AlP3O9 (P21/c): theory against experiment

Volume: calculated: r2SCAN+rVV10 15.77 Å³/atom | expt.: 13.98 Å³/atom (296 K, diffraction)